When the (11-20) surface of UBi2O6 (P-3m1) (7.8 Å film) is calculated with DFT (r2SCAN), the surface energy σ is 0.55 J/m2.

When Fe substituting for Rh in V7Rh (Im-3m) (1 in 4) is calculated with DFT (PBEsol), the substitutional energy is 0.57 eV.

We ran DFT (PBEsol) on the (100) MgPtGa$_3$ surface (I4mm) (slab thickness = 5.7 Å) and found that its surface energy σ is 1.02 J/m2.

When the (001) ordered WGe$_{0.5}$Si$_{1.5}$ surface (P2$_1$/m) (slab thickness = 7.9 Å) is calculated with DFT (r2SCAN), the mean density of states in a window of roughly ±0.2 eV centred on E$_F$ is 0.427 states/eV per atom.

When the point defect Al$_\text{Hg}$ (site 3 of 3) in Cd$_3$Hg$_3$S$_5$Te (P3m1) (1 out of 9) is calculated with r²SCAN+D3(BJ)-ATM (remark: doubtful), the total magnetization of the cell is 0.333 μ_B and the maximum site-projected spin moment is 0.029 μ_B.

We ran optB88-vdW on the point defect Al$_\text{Hg}$ (site 2 of 4) in ordered Hg$_{0.875}$Zn$_{0.125}$Te (Amm2) (1 out of 14) (remark: doubtful: it includes the strain energy of another functional's geometry) and found that its substitutional energy is -0.71 eV.

When TaNbSbO$_7$F (Amm2) is calculated with SCAN+rVV10 (remark: doubtful: the cell and its end members may not have kept one structure), the excess enthalpy over a mechanical mixture of Cmmm Nb$_2$SbO$_7$F and Cmmm Ta$_2$SbO$_7$F is -0.099 meV/atom.

We ran rev-vdW-DF2 on the neutral point defect B$_\text{i}$ in CaCu$_2$Ge (P6$_3$/mmc) (32 atoms per supercell, pure elements as reference) (remark: doubtful: it includes the strain energy of another functional's geometry) and found that its energy of formation is 1.31 eV.

We ran hybrid DFT (HSE06) on the (110) SrGeF$_6$ surface (Fm$\bar{3}$m) (slab thickness = 14.9 Å) and found that its surface energy σ is 0.55 J/m2.

We ran DFT (r2SCAN) on Mg2NF (I41/amd) and found that its volume is 10.9 Å3/atom. As measured, Mg2NF (I41/amd) has a volume of 11.00 Å³/atom (diffraction).

We ran DFT (r2SCAN) on the (0001) RhNi$_3$ surface (P6$_3$/mmc) (slab thickness = 4.1 Å) and found that its mean density of states in a window of roughly ±0.2 eV centred on E$_F$ is 1.087 states/eV per atom, its spin polarization near E$_F$ is -71.45 % and its maximum site-projected spin moment is 0.981 μ_B.

We ran PET-OMAD-S (machine-learned potential) on SrPdSn (P$\bar{6}$2m) and found that its VRH shear modulus G is 28.93 GPa, its modulus of elasticity (Hill average) is 75.48 GPa, its elastic stiffness constant C$_{11}$ is 99.60 GPa, its elastic stiffness constant C$_{12}$ is 42.29 GPa, its elastic stiffness constant C$_{13}$ is 52.51 GPa and its elastic stiffness constant C$_{33}$ is 85.32 GPa.

When the point defect P$_\text{O}$ (site 2 of 2) in MgSeO$_3$ (Pnma) (1 out of 24) is calculated with DFT (PBEsol), the total magnetization of the cell is 1 μ_B and the maximum site-projected spin moment is 0.295 μ_B.

We ran DFT (r2SCAN) on the point defect Ag$_\text{Ni}$ (site 2 of 3) in Ba$_6$Ni$_5$O$_{15}$ (R32) (1 out of 5) and found that its total magnetization of the cell is 5.003 μ_B and its maximum site-projected spin moment is 1.806 μ_B.

We ran hybrid DFT (HSE06) on the (001) Au$_5$Ag$_6$Ga surface (Immm) (slab thickness = 11.9 Å) (remark: doubtful: it includes the strain energy of another functional's geometry) and found that its surface energy σ is 0.89 J/m2.

When the point defect Cl$_\text{S}$ (site 1 of 3) in La$_3$CrAlS$_7$ (P6$_3$) (1 out of 14) is calculated with DFT (r2SCAN), the total magnetization of the cell is 9 μ_B and the maximum site-projected spin moment is 3.820 μ_B.

When Ru$_2$SnPb$_3$ (Fmm2) is calculated with DFT (r2SCAN), the polycrystalline transverse sound velocity is 2.001 km/s and the Debye temperature derived from elastic moduli is 240.3 K.

We ran SevenNet-0 (machine-learned potential) on NiCu$_2$Sn$_4$ (C2/m) and found that its enthalpy of formation is -0.08 eV/atom.

We ran hybrid DFT (HSE06) on the (010) Ba$_2$ZnSn surface (P2$_1$/m) (slab thickness = 7.2 Å) and found that its electron affinity is 2.68 eV.

We ran hybrid DFT (HSE06) on the (100) Ca$_2$MgSe$_3$ surface (Immm) (slab thickness = 4.0 Å) and found that its electron affinity is 2.34 eV.

When W4STe7 (Pm) is calculated with r²SCAN+rVV10, the lattice parameter a is 6.038 Å, the cell length b is 3.488 Å and the cell parameter along the c axis is 14.14 Å.

We ran DFT (r2SCAN) on a 2D sheet of AlGeTe$_3$ (P$\bar{3}$1m) (2-layer-thick film) and found that its hole eff. mass (directional harmonic avg.) is 0.232 mₑ.

We ran PET-OMat-S (machine-learned potential) on Ta$_2$WB$_2$ (P4/mbm) and found that its volume is 12.3 Å3/atom.

We ran WC on GdNiAl (P$\bar{6}$2m) and found that its magnetic moment is 2.37 Bohr magnetons per atom.